Computed values

Formula & Symmetry & System & Method & Remark & Result & measured \\
\hline
AlO$_4$P & I-4 & -2.25% biaxial strain parallel to (001) & PBEsol & - & cell volume per atom 15.1 Å³/atom & unstrained AlO4P (I-4): volume 12.94 Å³/atom (diffraction) \\
AlAs$_2$Ga$_3$P$_2$ & Amm2 & uniaxially strained by +1.2% along [010] & PBE & - & longest Al bond length in the first coordination shell 2.469 Å; ⟨ε$_⊥$⟩ -0.268 % & - \\
AlN & F-43m & with the lattice vectors of GaN & PBEsol & without LO-TO splitting & highest Γ-point phonon frequency 578 cm⁻¹ & AlN (F-43m): highest zone-centre phonon 646 cm⁻¹ (film, infrared spectroscopic ellipsometry) \\
Au & Fm-3m & +0.8% biaxial strain parallel to (001) & revPBE & - & N(E) within ~0.2 eV of E$_F$ 0.286 states/eV per atom; mean Fermi velocity ⟨v$_F$⟩ 13.61 10⁵ m/s; energy relative to the unstrained structure -0.189 meV/atom; average of the two in-plane principal stresses (tension taken as positive) 0.001 GPa & - \\
CaF$_4$Mg & Cmmm & - & SevenNet-l3i5 (machine-learned potential) & - & softest optical mode frequency at q = 0 (negative if unstable) 63.29 cm⁻¹ & - \\
AuMn$_4$Zn$_3$ & P4/mmm & uniaxially strained by +0.5% along [100] & PBE & - & c-axis length 12.15 Å; mass density 8.756 g/cc; average nearest-neighbor distance 2.646 Å; shortest Mn nearest-neighbour distance 2.619 Å; longest Mn bond length in the first coordination shell 3.356 Å; ⟨ε$_⊥$⟩ -0.231 % & - \\
HfLi$_2$MoO$_6$ & R3 & +1.6% biaxial strain parallel to (0001) & PET-OMat-S (machine-learned potential) & - & energy relative to the unstrained structure 5.055 meV/atom; average of the two in-plane principal stresses (tension taken as positive) 4.295 GPa & - \\
O$_8$SnTi$_2$Zr & Pmm2 & - & PBE & doubtful: it includes the strain energy of another functional's geometry & heat of formation -2.65 eV atom⁻¹ & - \\
B1 SeY & - & - & PBEsol & - & unit cell dimension a 5.692 Å; mass density 6.047 g/cc; average nearest-neighbor distance 2.846 Å; shortest Y nearest-neighbour distance 2.846 Å; longest Y bond length in the first coordination shell 2.846 Å & a = 5.711 Å \\
CdCl2 & R-3m & +4.5% shear strain between [1-100] and [0001] & LDA & - & calculated bandgap 3.06 eV & unstrained CdCl2 (R-3m): band gap 6.4 eV (single crystal, near-normal-incidence reflectance) \\
PbPtS$_4$ & P-3m1 & - & r2SCAN+rVV10 & doubtful: it relaxed to a cell whose proportions differ from the given one's by over 8% & softest optical mode frequency at q = 0 (negative if unstable) 26.55 cm⁻¹ & - \\
La2PtO4 & I4/mmm & - & PBE & doubtful & N(E) within ~0.2 eV of E$_F$ 0.252 states/eV per atom & - \\
Ag$_2$AsClTl$_2$ & Pmn2$_1$ & uniaxially strained by +1% along [001] & PET-MAD-S 1.6 (machine-learned potential) & - & energy relative to the unstrained structure 0.189 meV/atom; σ (uniaxial, tension positive) 0.236 GPa & - \\
AgAu$_2$ & Cmcm & +0.5% biaxial strain parallel to (001) & PBE & - & N(E) within ~0.2 eV of E$_F$ 0.291 states/eV per atom; energy relative to the unstrained structure 0.331 meV/atom; average of the two in-plane principal stresses (tension taken as positive) 0.440 GPa & - \\
FeMn$_2$Ni & P4/mmm & - & LDA & - & heat of formation -0.03 eV atom⁻¹ & - \\
GeO$_7$Sc$_2$Ti & Cm & - & r2SCAN & - & mass density 3.783 g/cc; average nearest-neighbor distance 1.836 Å; unit cell dimension a 6.476 Å; cell length b 8.810 Å; c-axis length 5.066 Å; conventional-cell β 101.8 ° & - \\
rhombohedral KNbO3 & R3m & - & PBEsol & - & unit cell dimension a 5.657 Å; c-axis length 6.946 Å; mass density 4.659 g/cc; average nearest-neighbor distance 2.072 Å; shortest Nb nearest-neighbour distance 1.902 Å; longest Nb bond length in the first coordination shell 2.111 Å & KNbO3 (orthorhombic, Amm2): density 4.617 g/cm³ \\
Mg$_2$O$_6$SiSn & Cm & - & vdW-DF-cx & - & calculated bandgap 2.27 eV & - \\
ordered Hf$_{0.5}$Ti$_{0.5}$O$_2$ & I-4m2 & - & LDA & without LO-TO splitting & highest Γ-point phonon frequency 703 cm⁻¹ & - \\
NbTa$_5$ & Pmmm & with the lattice vectors of Zr$_5$Nb & PBE & - & average nearest-neighbor distance 3.062 Å; mean distance d$_{avg}$ of the 12 nearest atoms from the Ta site 3.152 Å & - \\
F$_3$Nb$_2$O$_2$ & C2/c & +1% biaxial strain parallel to (001) & PBE & doubtful & N(E) within ~0.4 eV of E$_F$ 0.396 states/eV per atom & - \\
CoNi$_3$Si$_4$ & R3 & - & r2SCAN & - & cell volume per atom 10.9 Å³/atom & - \\
beta-MoSi$_2$ & P6$_2$22 & +1% biaxial strain parallel to (0001) & PBE & doubtful: the gap is so narrow that the bands may be crossed or inverted & calculated bandgap 0.05 eV & - \\
Al$_2$InSb$_3$ & P3m1 & - & PBEsol & - & compression modulus 50 GPa & - \\